Fe<sub>7</sub>Pt<sub>6</sub> (No. 166) / r2SCAN meta-GGA / log moment slope with log volume 0.43 / hydrostatic bulk modulus 210 GPa
AcAl<sub>3</sub>(BO<sub>3</sub>)<sub>4</sub> (No. 155) / HSE06 hybrid DFT / computed least direct gap 7.45 eV / computed band gap with spin-orbit coupling 7.19 eV / computed least direct gap with spin-orbit coupling 7.40 eV
Am<sub>2</sub>Pd<sub>3</sub>AuSi<sub>4</sub> (No. 115) / r2SCAN meta-GGA / formation energy -0.75 eV/atom
GaCr<sub>4</sub>S<sub>8</sub> (No. 216) / r2SCAN meta-GGA / magnetisation 0.53 T / spin polarisation at Fermi level 100 %
KCuPO<sub>4</sub> (No. 61) / r2SCAN meta-GGA / nearest neighbours (P–O) 1.50 Å / nearest neighbours (Cu–O) 1.91 Å / nearest neighbours (K–O) 2.64 Å
PdPt2As (Cmcm) / r2SCAN meta-GGA / permittivity at 633 nm (ε1) -2.4 / permittivity at 633 nm (ε2) 23
Y(SeO<sub>4</sub>)F (No. 12) / r2SCAN meta-GGA / bulk over shear modulus 2.46 / longitudinal sound speed 5.35 km/s / transverse sound speed 2.75 km/s / mean sound speed 3.08 km/s / Debye temperature 374 K / minimum lattice thermal conductivity 1.0 W/(m K)
Ba2CuO2Br (R-3m) / r2SCAN+rVV10 / bulk modulus 48 GPa
YCrO4 (I41/a) / HSE06 hybrid DFT / sizes of the largest moments within atomic spheres (Cr) 0.80 μB
CsAgPaS<sub>3</sub> (No. 63) / r2SCAN+rVV10 / mean Bader charge (Cs) 0.82 e / mean Bader charge (Ag) 0.28 e / mean Bader charge (Pa) 2.21 e / mean Bader charge (S) -1.10 e
Cu<sub>2</sub>AuSn (No. 40) / r2SCAN meta-GGA / unscreened plasma energy of free electrons 6.49 eV / least unscreened plasma energy over polarisations 6.22 eV / lowest plasmon 13.20 eV / plasmonic quality −ε1/ε2 at 633 nm 0.61 / sunlight absorbed by an opaque piece 29 % / daylight through a 10 nm film 22 %
Rb<sub>2</sub>YGaSi<sub>4</sub>O<sub>12</sub> (No. 15) / r2SCAN meta-GGA / volume 15.2 Å³/atom [experiment: volume 15.22 Å³/atom (293 K, diffraction)]
Rh<sub>3</sub>Bi<sub>2</sub>S<sub>2</sub> (No. 199) / r2SCAN meta-GGA / density 9.33 g/cm³
La<sub>2</sub>Cu<sub>4</sub>GaGe<sub>3</sub> (No. 115) / r2SCAN meta-GGA / interband ε2 (0.5 eV) 58 / interband ε2 (0.75 eV) 29 / interband ε2 (1 eV) 19 / interband ε2 (1.25 eV) 14 / interband ε2 (1.5 eV) 15 / interband ε2 (2 eV) 16
rhombohedral CoZrF6 (R-3) / r2SCAN+U / bulk over shear modulus 0.51 / longitudinal sound speed 3.27 km/s / transverse sound speed 2.41 km/s / mean sound speed 2.59 km/s / Debye temperature 312 K / minimum lattice thermal conductivity 0.74 W/(m K)
Mn3Sn(PO4)4 (Pm) / r2SCAN+U / elastic constant (C44) 28.9 GPa / elastic constant (C55) 46.2 GPa / elastic constant (C66) 26.6 GPa / elastic constant (C15) 1.2 GPa / elastic constant (C25) -1.6 GPa / elastic constant (C35) 12.1 GPa